{"formula": "fluorite-type H2Nb", "sg": "Fm-3m", "case": "uniaxial strain ε = +2.4% along [001]", "xc": "DFT-r2SCAN", "density of states within about 0.2 eV of the Fermi level [states/eV per atom]": 0.328, "mean Fermi velocity [10⁵ m/s]": 5.516, "Drude plasma energy (mean over directions) [eV]": 5.998, "Drude plasma energy (in the basal plane) [eV]": 5.862, "Drude plasma energy (along c) [eV]": 6.263, "resistivity times mean free path, ρλ (mean over directions) [10⁻¹⁶ Ω m²]": 8.193}
{"formula": "B2 GaRu", "xc": "DFT-PBEsol", "density of states within about 0.2 eV of the Fermi level [states/eV per atom]": 0.888, "mean Fermi velocity [10⁵ m/s]": 4.823, "Drude plasma energy (mean over directions) [eV]": 7.537, "resistivity times mean free path, ρλ (mean over directions) [10⁻¹⁶ Ω m²]": 5.700}
{"formula": "TaNbN2", "sg": "Pmm2", "xc": "DFT-PBE", "density of states within about 0.2 eV of the Fermi level [states/eV per atom]": 0.059}
{"formula": "N2VW", "sg": "P-6m2", "xc": "DFT-PBE", "density of states within about 0.2 eV of the Fermi level [states/eV per atom]": 0.505, "mean Fermi velocity [10⁵ m/s]": 4.188}
{"formula": "LaNi2P2", "sg": "I4/mmm", "xc": "revPBE", "density of states within about 0.2 eV of the Fermi level [states/eV per atom]": 0.369}
{"formula": "AsNbSi", "sg": "P4/nmm", "case": "P = 6 GPa", "xc": "DFT-PBEsol", "density of states within about 0.2 eV of the Fermi level [states/eV per atom]": 0.185, "Drude plasma energy (mean over directions) [eV]": 2.281, "Drude plasma energy (in the basal plane) [eV]": 2.269, "Drude plasma energy (along c) [eV]": 2.304, "resistivity times mean free path, ρλ (mean over directions) [10⁻¹⁶ Ω m²]": 41.62, "resistivity times mean free path, ρλ (in the basal plane) [10⁻¹⁶ Ω m²]": 41.30}
{"formula": "rock-salt LaTe", "xc": "DFT-r2SCAN", "density of states within about 0.2 eV of the Fermi level [states/eV per atom]": 0.683, "mean Fermi velocity [10⁵ m/s]": 6.598}
{"formula": "In", "sg": "I4/mmm", "case": "+1.5% biaxial strain in the (001) plane", "xc": "DFT-r2SCAN", "density of states within about 0.2 eV of the Fermi level [states/eV per atom]": 0.443, "mean Fermi velocity [10⁵ m/s]": 15.57, "Drude plasma energy (mean over directions) [eV]": 10.80, "Drude plasma energy (in the basal plane) [eV]": 11.00, "Drude plasma energy (along c) [eV]": 10.38, "resistivity times mean free path, ρλ (mean over directions) [10⁻¹⁶ Ω m²]": 7.048, "measured": "unstrained In (I4/mmm): plasma energy = 10.9 eV (unrestricted Drude plus two-Lorentz fit)"}